DFT results

W$_{2}$S$_{3}$Se in Cm, monoclinic, isolated sheet, 2 ML | PBE+D3(BJ) | calculated E$_{gap}$: 1.25 eV
Zn$_{2}$GeP$_{2}$Cl$_{2}$ in C2, monoclinic, isolated sheet, number of layers: 1 | HSE06@PBE | calculated E$_{gap}$: 1.88 eV
Ga$_{2}$O$_{3}$ (gallium(III) oxide) in R$\bar{3}$, rhombohedral, (11$\bar{2}$0) surface, thickness t = 10.2 Å | RPBE | calculated E$_{gap}$: 2.08 eV [lab value: bulk Ga2O3 (C2/m): band gap 4.8 eV (approximate)]
beta-germanium nitride(0001) slab, thickness t = 6.2 Å | HSE06@PBE | calculated E$_{gap}$: 2.40 eV
Zn$_{6}$SeTe$_{5}$ in P1, triclinic | HSE06@PBE | calculated E$_{gap}$: 2.01 eV
Zn$_{3}$SeTe$_{2}$(11$\bar{2}$0) slab in P3m1, trigonal, thickness t = 8.4 Å | HSE06@PBE | calculated E$_{gap}$: 2.61 eV
MgCaO2 in R-3m | HSE06@PBE | calculated E$_{gap}$: 6.19 eV
BaSrZnWO6 in F-43m | GW (G0W0@PBE) | calculated E$_{gap}$: 4.42 eV [lab value: BaSrZnWO6 (Fm-3m): band gap 3.5 eV (powder, 295 K, diffuse reflectance)]
rhombohedral germanium telluride | PBE | calculated E$_{gap}$: 0.45 eV [lab value: optical gap 0.8 eV (crystalline, approximate absorption edge, probably Burstein-shifted above the true gap)]
Sn2SSe in R-3m, (11-20) surface, 8.4 Å film | HSE06 | calculated E$_{gap}$: 1.46 eV
AuAgSn$_{2}$(10$\bar{1}$0) slab in P$\bar{3}$m1, trigonal, thickness t = 3.7 Å | PBE | calculated E$_{gap}$: 0.00 eV
AlIn$_{5}$N$_{6}$ in P31m, trigonal | HSE06@PBE | calculated E$_{gap}$: 1.08 eV
Y$_{2}$Lu$_{2}$O$_{3}$S$_{3}$ in Pm, monoclinic | PBEsol0 | calculated E$_{gap}$: 3.84 eV
HfTa$_{2}$C$_{3}$ in P$\bar{3}$m1, trigonal | r²SCAN | calculated E$_{gap}$: 0.00 eV
NaLiO$_{4}$(1 1 0) slab in P2/m, monoclinic, thickness t = 10.2 Å | PBEsol | calculated E$_{gap}$: 0.00 eV
Ge$_{2}$NCl in Pmn2$_{1}$, orthorhombic, isolated sheet, number of layers: 1 | HSE06@PBE | calculated E$_{gap}$: 1.43 eV